DFT results

BiAsSe2Te (R-3m) by r2SCAN+D3(BJ) -> mean electron mass 0.13 electron masses
trigonal Li2SiTe3 (P31m) by HSE06 -> computed band gap 0.6 eV
monoclinic NbW4PtAl2 (Pm) by rVV10 -> volume 16 Å³ per atom
monoclinic Cd3HgS2Te2 (Pm) by LDA -> volume 28 Å³ per atom
trigonal silver gallium disulfide (P3m1), +3% strain along [11-20], no Poisson relaxation by HSE06 -> computed band gap 1.5 eV [measured: unstrained AgGaS2 (I-42d): band gap = 2.7 eV (77 K, photoluminescence excitation)]
Sr2CuF6 (Cmce), +1% uniaxial strain along [100] by PBEsol -> net moment 0.1 μB per atom
trigonal Zr3TiC2Ga2 (P3m1), using the Zr3TiC2Sn2 cell parameters by PET-MAD-S 1.6 (machine-learned potential) -> shear modulus (Hill average) 77.81 GPa, Young's modulus (Hill average) 180.9 GPa, elastic constant C11 230.4 GPa, elastic constant C12 42.39 GPa, elastic constant C13 30.16 GPa, elastic constant C33 154.1 GPa
HgBrI (Cmc21) by LDA -> median energy of the optical transitions 5.046 eV
rhombohedral AgSn2Sb (R-3m) by vdW-DF3-opt2 -> density of states within about 0.2 eV of the Fermi level 0.426 states/eV per atom, mean Fermi velocity 9.488 10⁵ m/s
PbSi5Ge6 (C222) by HSE06 -> computed band gap 0.8 eV
tetragonal Pd8CoCuIn6 (I4/mmm) by SOGGA (remark: doubtful: it includes the strain energy of another functional's geometry) -> energy of formation -0.4 eV per atom
cubic Ca8Co (Fm-3m), under uniaxial strain of -1.5% in the [110] direction by GAM -> volume 37 Å³ per atom
hexagonal Mn3Sn (P63/mmc) by MACE-MPA-0 (machine-learned potential) -> elastic constant C44 40.86 GPa, Poisson's ratio (Hill average) 0.248, longitudinal speed of sound in a polycrystal 4.174 km/s, transverse speed of sound in a polycrystal 2.417 km/s, elastic Debye temperature 332.2 K [measured: C44 = 52 GPa (hexagonal kagome, antiferromagnetic, single crystal, 300 K, resonant ultrasound spectroscopy)]
C17H10N5O8Se4 (P-1) by mTASK -> hole mass (harmonic mean over directions) 2.365 m_e
rhombohedral VSn2S6 (R-3) by r2SCAN+rVV10+SOC (remark: doubtful: it includes the strain energy of another functional's geometry) -> energy of formation -0.7 eV per atom
orthorhombic AgCuAuI2Br2 (Ama2) by LDA -> density of states within about 0.4 eV of the Fermi level 0.786 states/eV per atom
orthorhombic Ag3CuSe2 (Ibam) by PBEsol (remark: doubtful: it relaxed to a cell whose proportions differ from the given one's by over 8%) -> volume 18 Å³ per atom
monoclinic ScSeF (C2/m), using the InSeF cell parameters by DSH -> computed band gap 3.9 eV
Cu2CdSnTe4 (I-42m), +3% uniaxial strain along [100] by HSE06 -> computed band gap 0.6 eV
Ag2HgSnSTe3 (Cm), -0.8% biaxial strain in the (010) plane by PBEsol -> energy relative to the unstrained cell 0.801 meV/atom, mean in-plane stress, positive in tension -0.517 GPa
tetragonal tetrabromomethane (I-42m) by HSE06+D3 -> mean electron mass 1.43 electron masses
monoclinic ZrTi3Co2Ge2 (Pm) by r2SCAN+rVV10 -> volume 15 Å³ per atom
monoclinic C8H8N2O2 (C2/c), under 3 GPa by rVV10 -> mean electron mass 1.55 electron masses
La2SiO5 (C2/c), +3% biaxial strain in the (001) plane, other dimensions held by r2SCAN -> energy relative to the unstrained cell 17.34 meV/atom, mean in-plane stress, positive in tension 5.682 GPa